[GGA-PBEsol] rock-salt titanium monoxide: density ρ = 5.609 g/cm3, average nearest-neighbour interatomic distance = 2.114 Å, unit-cell edge length a = 4.229 Å, average nearest-neighbor distance at the 6-coordinate Ti site = 2.114 Å [lab value: density = 4.888 g/cm³ (rock salt), a = 4.17 Å (fcc, decreases with increasing oxygen content)]
[GGA-PBEsol] tetragonal KLaBiTaO₆ (space group P4mm, No. 99): density ρ = 7.045 g/cm3, average nearest-neighbour interatomic distance = 2.164 Å, unit-cell edge length a = 3.996 Å, lattice constant c = 9.801 Å, average nearest-neighbor distance at the 6-coordinate Bi site = 2.434 Å
[PBE+D3(BJ)] orthorhombic ScB₃N₄ (space group Imm2, No. 44): density ρ = 2.670 g/cm3, average nearest-neighbour interatomic distance = 1.523 Å, unit-cell edge length a = 2.661 Å, lattice constant b = 12.29 Å, lattice constant c = 5.075 Å, average nearest-neighbor distance at the 3-coordinate Sc site = 1.842 Å
[GGA-PBEsol] rhombohedral Al₂PAs (space group R3m, No. 160): density ρ = 3.064 g/cm3, average nearest-neighbour interatomic distance = 2.393 Å, unit-cell edge length a = 3.942 Å, lattice constant c = 19.32 Å, average nearest-neighbor distance at the 4-coordinate Al site = 2.414 Å
[GGA-PBEsol] monoclinic Ni₄Mg₃Si₃ (space group Pm, No. 6): density ρ = 4.653 g/cm3, average nearest-neighbour interatomic distance = 2.377 Å, unit-cell edge length a = 5.304 Å, lattice constant b = 3.887 Å, lattice constant c = 6.783 Å, lattice angle β of the conventional cell = 90.04 °
[LDA] NbPt2Si3 (space group Pmc21): density ρ = 10.53 g/cm3, average nearest-neighbour interatomic distance = 2.443 Å, unit-cell edge length a = 3.545 Å, lattice constant b = 9.243 Å, lattice constant c = 5.461 Å, average nearest-neighbor distance at the 10-coordinate Nb site = 2.698 Å
[GGA-PBE] NaCl-type cadmium sulphide: density ρ = 5.786 g/cm3, average nearest-neighbour interatomic distance = 2.747 Å, unit-cell edge length a = 5.494 Å, average nearest-neighbor distance at the 6-coordinate Cd site = 2.747 Å [lab value: a = 5.464 Å (powder); CdS (P63mc): density = 4.87 g/cm³]
[GGA-PBE] cubic Ba₃SiSe (space group Pm-3m, No. 221): density ρ = 3.709 g/cm3, average nearest-neighbour interatomic distance = 3.329 Å, unit-cell edge length a = 6.148 Å, average nearest-neighbor distance at the 6-coordinate Se site = 3.074 Å
[GGA-PBE] rhombohedral Ba₂ScTaS₆ (space group R-3, No. 148): density ρ = 4.735 g/cm3, average nearest-neighbour interatomic distance = 2.605 Å, unit-cell edge length a = 7.058 Å, lattice constant c = 16.90 Å, average nearest-neighbor distance at the 6-coordinate Sc site = 2.555 Å
[GGA-PBEsol] cubic PbCaZrSnO₆ (space group F-43m, No. 216): density ρ = 6.740 g/cm3, average nearest-neighbour interatomic distance = 2.205 Å, unit-cell edge length a = 8.169 Å, average nearest-neighbor distance at the 6-coordinate Zr site = 2.054 Å
[GGA-PBE] rhombohedral Li₂TaPO₆ (space group R3, No. 146): density ρ = 5.876 g/cm3, average nearest-neighbour interatomic distance = 1.804 Å, unit-cell edge length a = 4.954 Å, lattice constant c = 12.84 Å, average nearest-neighbor distance at the 6-coordinate P site = 1.723 Å
[GGA-PBE] cubic dititanium carbide, ε_biax = -3% in the (001) plane: density ρ = 4.576 g/cm3, average nearest-neighbour interatomic distance = 2.081 Å, distance from titanium to the closest atom in its first coordination shell = 2.081 Å, maximum distance from Ti to its first-shell neighbors = 2.127 Å, (001) out-of-plane strain = 3.233 %
[rev-vdW-DF2] SnGeSb2S5 (space group R3m): density ρ = 4.575 g/cm3, average nearest-neighbour interatomic distance = 2.666 Å, unit-cell edge length a = 3.892 Å, lattice constant c = 49.40 Å, average distance from the S site to the atoms in its nearest-neighbour shell = 2.773 Å
[GGA-PBEsol] GaB3SbAs3 (space group Ima2), Cm order with 42% unlike pairs: density ρ = 5.489 g/cm3, average nearest-neighbour interatomic distance = 2.163 Å, unit-cell edge length a = 7.221 Å, lattice constant b = 7.267 Å, lattice constant c = 10.35 Å
[GGA-PBEsol] rhombohedral LaPrCF (space group R3m, No. 160): density ρ = 7.305 g/cm3, average nearest-neighbour interatomic distance = 2.551 Å, unit-cell edge length a = 3.681 Å, lattice constant c = 18.07 Å, average nearest-neighbor distance at the 6-coordinate Pr site = 2.549 Å
[GGA-PBE] tetragonal Ca₃Ag₂ (space group P4/mbm, No. 127): density ρ = 3.815 g/cm3, average nearest-neighbour interatomic distance = 3.121 Å, unit-cell edge length a = 8.173 Å, lattice constant c = 4.379 Å, average nearest-neighbor distance at the 9-coordinate Ag site = 3.210 Å
[GGA-PBEsol] HfSi2N4 (space group P21/m): density ρ = 5.642 g/cm3, average nearest-neighbour interatomic distance = 1.780 Å, unit-cell edge length a = 7.837 Å, lattice constant b = 3.051 Å, lattice constant c = 7.897 Å, lattice angle β of the conventional cell = 115.0 °
[r²SCAN] tetragonal lanthanum copper oxytelluride (LaCuOTe) (space group P4/nmm, No. 129): density ρ = 7.029 g/cm3, average nearest-neighbour interatomic distance = 2.524 Å, unit-cell edge length a = 4.176 Å, lattice constant c = 9.377 Å, average nearest-neighbor distance at the 4-coordinate Te site = 2.648 Å [lab value: a = 4.181, c = 9.344 Å]
[GGA-PBE] trigonal lanthanum titanium trioxide (LaTiO₃) (space group P3m1, No. 156): density ρ = 5.775 g/cm3, average nearest-neighbour interatomic distance = 2.170 Å, unit-cell edge length a = 3.658 Å, lattice constant c = 5.825 Å, average nearest-neighbor distance at the 4-coordinate Ti site = 2.079 Å
[GGA-PBE] orthorhombic CaCoOS (space group Pmmm, No. 47): density ρ = 3.654 g/cm3, average nearest-neighbour interatomic distance = 2.193 Å, unit-cell edge length a = 3.784 Å, lattice constant b = 3.865 Å, lattice constant c = 4.570 Å, average nearest-neighbor distance at the 4-coordinate Co site = 2.089 Å
[GGA-PBEsol] SiSn (space group Fm-3m): density ρ = 5.612 g/cm3, average nearest-neighbour interatomic distance = 2.790 Å, unit-cell edge length a = 5.580 Å, shortest interatomic distance involving Sn = 2.790 Å
[GGA-PBEsol] hexagonal HfTa₃ (space group P-6m2, No. 187): density ρ = 15.96 g/cm3, average nearest-neighbour interatomic distance = 2.912 Å, unit-cell edge length a = 2.912 Å, lattice constant c = 10.22 Å, average nearest-neighbor distance at the 12-coordinate Ta site = 2.980 Å
[GGA-PBEsol] orthorhombic Fe₂Tl (space group Cmmm, No. 65) (remark: not the ground state): density ρ = 11.82 g/cm3, average nearest-neighbour interatomic distance = 2.569 Å, unit-cell edge length a = 4.246 Å, lattice constant b = 7.411 Å, lattice constant c = 2.821 Å, average nearest-neighbor distance at the 14-coordinate Tl site = 2.834 Å
[PBE+D3(BJ)] tetragonal CuO₄I (space group I-42m, No. 121): density ρ = 4.976 g/cm3